At the r2SCAN level, Ir1 O8 Ru3 in Immm shows a maximum magnetic moment on an individual atom of 0.66 Bohr magnetons, a μ0M of 0.05 T, a spin polarization ratio at the Fermi energy (absolute value) of 6 % and an energetic preference for ferromagnetism over the lowest-lying alternative ordering of -11 meV per magnetic atom.

According to HSE06, Ca4 N4 Si1 in P2_1/c has a calculated direct band gap of 2.46 eV.

At the r2SCAN level, Chevrel-phase YMo6Se8 shows a density ρ of 6.97 g/cc, a formation energy ΔEcp relative to the most competing phases of 13 meV per atom, a cohesive energy per atom of 4.71 eV atom⁻¹ and a total DOS at the Fermi energy of 0.50 per eV per atom.

At the r²SCAN+rVV10 level, a (110) slab of In2 Se4 Te1 in I4/m shows a surface energy σ of 0.36 J/m2.

According to the study of doping limits (r²SCAN, against HSE06's band edges), Ba1 O15 Pb4 Ti3 Zr2 in Pm has an n-type doping limit below the conduction band minimum of 1.11 eV.

According to HSE06, Cd5SeS4 in R3m has a calculated direct band gap of 1.68 eV.

At the HSE06 level, O1 V1 in Pmmn shows an atomic volume of 9.8 Å3/atom. Measurements on O1 V1 (Fm-3m) find a volume of 8.74 Å³/atom (diffraction).

According to HSE06, YZrO3 in C2 has a calculated electronic band gap of 1.20 eV.

According to r²SCAN+U, O9 V3 Zr1 in Cc has a calculated direct band gap of 0.76 eV and a calculated band gap in the presence of spin-orbit coupling of 0.60 eV.

At the r²SCAN+rVV10 level, Pb2 S4 Zr1 in Pbam shows an atomic volume of 24.7 Å3/atom.

At the r2SCAN level, the (2-1-12) surface of CdAs2O6 in P-31m shows a surface energy σ of 1.01 J/m2.

At the r2SCAN level, Cu1 In1 S4 Sn1 in I-4 shows a r2SCAN-calculated ε_inf of 7.10.

At the r2SCAN level, a (01-18) slab of ordered Hf0.75Ti0.25C in R-3m shows a r2SCAN-calculated energy of nondissociative adsorption of CH4 of -0.12 eV.

At the G₀W₀@r²SCAN level, Bi1 O3 Zn1 in R3 shows a calculated Eg (G0W0) of 1.55 eV.

At the RPBE level, a (110) slab of Pd1 Ta1 in P4/nmm (remark: on (110), next to Ta) shows an Ea(CH4(g) dissociative adsorption, RPBE) of 0.746 eV, a RPBE transition-state energy for CH4 dissociation of 0.75 eV and a RPBE dissociative adsorption energy of CH4 (adjacent fragments) of -0.61 eV.

According to r2SCAN, the (0001) surface of LiNi3Ga4 in R-3m (no spin) has a surface energy σ of 0.87 J/m2.